Cu1 La1 O1 Te1 [P4/nmm] by MACE-MPA-0 (machine-learned potential) → cell volume per atom 20.5 A^3/atom
F1 Na1 Ra1 S1 [P4/nmm] by DFT-HSE06 → cell volume per atom 24.0 A^3/atom
Mo1 Si1 Ta1 [Fmmm] by DFT-PBEsol → cell volume per atom 15.0 A^3/atom
2H-WS<sub>2</sub> [P6<sub>3</sub>/mmc], under uniaxial strain of +1% in the [1-100] direction by GFN1-xTB (tight binding) (remark: doubtful: it relaxed to a cell whose proportions differ from the given one's by over 8%) → cell volume per atom 17.2 A^3/atom [measured: unstrained WS2 (P63/mmc): volume = 17.68 Å³/atom (diffraction)]
Ca3W2N6 [I4/mmm] by SevenNet-l3i5 (machine-learned potential) → cell volume per atom 14.0 A^3/atom
AgCuIn4 [P4/mmm] by PET-OMat-S (machine-learned potential) → cell volume per atom 23.4 A^3/atom
Al2 Ga3 P4 Sb1 [R3m] by PET-OMAD-S (machine-learned potential) → cell volume per atom 21.7 A^3/atom
Al1 Bi7 Ga6 [R3m] by DFT (LDA) → cell volume per atom 30.6 A^3/atom
Al1 F6 Rh1 [R-3], under uniaxial strain of -3% in the [1-100] direction by vdW-DF-C09 → cell volume per atom 10.5 A^3/atom
Y2IrRh [Fm-3m] by DFT-r2SCAN → cell volume per atom 19.9 A^3/atom
scheelite-type ZrGeO<sub>4</sub>, +0.8% (100) biaxial strain by PET-OMAD-S (machine-learned potential) → cell volume per atom 10.5 A^3/atom [measured: unstrained ZrGeO4 (I41/a): volume = 10.41 Å³/atom (diffraction)]
Pd2 Si4 Ti1 Zr1 [P4mm] by PET-OMAD-S (machine-learned potential) → cell volume per atom 15.1 A^3/atom
Ta5Pt [C2/m] by EAM (force field) → cell volume per atom 17.8 A^3/atom
Sb2S2Te [R-3m], -1.5% biaxial strain in the (0001) plane by r²SCAN+D3(BJ) → cell volume per atom 26.4 A^3/atom
Ac1 Lu1 Na2 Te4 [P2/m] by rMS-RPBEl → cell volume per atom 35.0 A^3/atom
Al1 Br4 I2 Mg1 Tl1 [C2] by PET-OMAD-S+D3(BJ) (machine-learned potential) → cell volume per atom 31.0 A^3/atom
Ca2 La1 Nb1 O6 [R-3] by mBEEF → cell volume per atom 14.6 A^3/atom
Ag1 O2 Pd1 [Pmna] by MACE-MPA-0 (machine-learned potential) → cell volume per atom 14.0 A^3/atom
Re2S3Se [Pm] by rVV10 → cell volume per atom 19.1 A^3/atom
SrYCuS3 [Cmcm] by vdW-DF-cx → cell volume per atom 21.2 A^3/atom
Ge1 O4 Sn1 [I-4m2] by DFT-r2SCAN → cell volume per atom 12.0 A^3/atom
Au1 Pt2 [I4/mmm] by DFT-HSE06 → cell volume per atom 15.9 A^3/atom
Bi1 La1 O2 Te1 [I4mm] by DFT-r2SCAN → cell volume per atom 21.3 A^3/atom
CoB [Pnma] by HISS → cell volume per atom 7.3 A^3/atom [measured: volume = 7.86 Å³/atom (diffraction)]